formula  symmetry  functional  result  measured
CeOs4P12  Im-3  HSE06  calculated minimum direct energy gap 1.15 eV  optical gap = 0.3 eV (filled skutterudite, optical)
chromium vanadate  Cc, #9  r2SCAN+U  calculated minimum direct energy gap 1.10 eV  -
BaAl2Po4  P4/nbm  HSE06  calculated minimum direct energy gap 1.52 eV  -
germanium difluoride  Pnma, #62  HSE06  calculated minimum direct energy gap 5.88 eV  -
CsCaZrF₇  Cmcm, #63  HSE06  calculated minimum direct energy gap 8.41 eV  -
TlCoF4  P4/mmm  r2SCAN+U  calculated minimum direct energy gap 2.70 eV  -
alpha-lithium iridate  -  r²SCAN  calculated minimum direct energy gap 0.50 eV  band gap = 0.34 eV (optical conductivity onset)
Cu3TaTe2Se2  Cmm2  HSE06  calculated minimum direct energy gap 2.38 eV  -
LiGe₂N₃  Cc, #9  r²SCAN  calculated minimum direct energy gap 2.67 eV  LiGe2N3 (Cmc21): optical gap = 3.9 eV (at room temperature, by diffuse reflectance, on a powder)
rubidium oxalate  Cmmm, #65  HSE06  calculated minimum direct energy gap 4.86 eV  -
AlHfO₂N  Pnma, #62  HSE06  calculated minimum direct energy gap 5.43 eV; mass per unit volume 8.57 g cm⁻³; decomposition energy ΔEd (compound minus competing phases) 163 meV per atom  -
Cs₃NaMo₂O₈  P3̄m1, #164  HSE06  calculated minimum direct energy gap 6.11 eV  -
Tl₂BaCr₂O₈  R3̄m, #166  HSE06  calculated minimum direct energy gap 3.38 eV  -
SnCN₂  R3̄m, #166  r²SCAN  calculated minimum direct energy gap 1.71 eV  -
NaScSe₂  R3̄m, #166  HSE06  calculated minimum direct energy gap 3.05 eV  -
Ba2ThP2S  P-3m1  HSE06  calculated minimum direct energy gap 1.47 eV  -
Cr₂O(PO₄)  C2/c, #15  r2SCAN+U  calculated minimum direct energy gap 1.16 eV  -
MnFe₂GeO₆  R3̄, #148  r2SCAN+U  calculated minimum direct energy gap 1.66 eV  -
Cs2AgCl4  P4/mmm  HSEsol  calculated minimum direct energy gap 1.72 eV; mass per unit volume 3.27 g cm⁻³; decomposition energy ΔEd (compound minus competing phases) 9 meV per atom  -
Rb₂TlIn₂  I4/mmm, #139  HSE06  calculated minimum direct energy gap 0.63 eV  -
PbSCl  C2/m, #12  HSE06  calculated minimum direct energy gap 2.20 eV  -
Rb₃InSn₄  Cmcm, #63  HSE06  calculated minimum direct energy gap 1.11 eV  -
NaYPb  F4̄3m, #216  r2SCANh  calculated minimum direct energy gap 1.30 eV; mass per unit volume 5.47 g cm⁻³  -
aluminum oxyfluoride  Pnma, #62  HSE06  calculated minimum direct energy gap 6.05 eV; mass per unit volume 3.35 g cm⁻³; decomposition energy ΔEd (compound minus competing phases) 261 meV per atom  -